{"compound": "brannerite-type MgV2O6", "space_group": "C2/m", "method": "r²SCAN", "V/N [A^3/atom]": 11.2, "observed": "volume 11.28 Å³/atom (diffraction)"}
{"compound": "LiScCuGa", "space_group": "F4̄3m, no. 216", "method": "r²SCAN", "V/N [A^3/atom]": 14.6}
{"compound": "Ra2HfO4", "space_group": "I4/mmm", "method": "r²SCAN", "V/N [A^3/atom]": 17.6}
{"compound": "rubidium dihydrogen phosphate (RbH₂PO₄)", "space_group": "P2/m, no. 10", "method": "r²SCAN", "V/N [A^3/atom]": 9.9, "observed": "RbH2PO4 (Fdd2): volume 13.04 Å³/atom (diffraction)"}
{"compound": "Fe(O₂)F₆", "space_group": "P1̄, no. 2", "method": "r2SCAN+rVV10", "V/N [A^3/atom]": 11.8}
{"compound": "strontium peroxide (SrO₂)", "space_group": "P6₃/mmc, no. 194", "method": "r²SCAN", "V/N [A^3/atom]": 16.6, "observed": "SrO2 (I4/mmm): volume 13.76 Å³/atom (diffraction)"}
{"compound": "K₃MoAsF₅", "space_group": "P1̄, no. 2", "method": "r2SCAN+U", "V/N [A^3/atom]": 19.6}
{"compound": "Lu₄PtGa₁₂", "space_group": "Im3̄m, no. 229", "method": "r²SCAN", "V/N [A^3/atom]": 17.8}
{"compound": "cesium peroxide (Cs₂O₂)", "space_group": "Immm, no. 71", "method": "r2SCAN+rVV10", "V/N [A^3/atom]": 25.4, "observed": "volume 26.11 Å³/atom (diffraction)"}
{"compound": "Cs₄CoO₂I", "space_group": "C2/c, no. 15", "method": "r²SCAN", "V/N [A^3/atom]": 33.3}
{"compound": "AlHSe", "space_group": "P2₁2₁2₁, no. 19", "method": "r2SCAN+rVV10", "V/N [A^3/atom]": 16.4}
{"compound": "PrCo₂Ge₂", "space_group": "I4/mmm, no. 139", "method": "GGA-PBE", "V/N [A^3/atom]": 16.9}
{"compound": "yttrium fluoroselenide (YSeF)", "space_group": "P6₃/mmc, no. 194", "method": "r²SCAN", "V/N [A^3/atom]": 24.7, "observed": "YSeF (Pnma): volume 21.28 Å³/atom (diffraction)"}
{"compound": "BaP₃", "space_group": "C2/m, no. 12", "method": "r2SCAN+rVV10", "V/N [A^3/atom]": 26.1}
{"compound": "UNi₄Al", "space_group": "Cmmm, no. 65", "method": "r²SCAN", "V/N [A^3/atom]": 13.8}
{"compound": "Bi4Mn2Fe2O11", "space_group": "P1", "method": "r²SCAN", "V/N [A^3/atom]": 13.6}